According to DFT (PBEsol), tetragonal ZrO₂ [P4₂/nmc] (-1.5% uniaxial strain along [110]) has an atomic volume of 11 Å³ per atom. In the lab, unstrained ZrO2 (P42/nmc) shows a volume of 11.13 Å³/atom (diffraction). According to r2SCAN meta-GGA, PbMg5S3Se3 [Cm] (at 4 GPa) has an atomic volume of 24 Å³ per atom.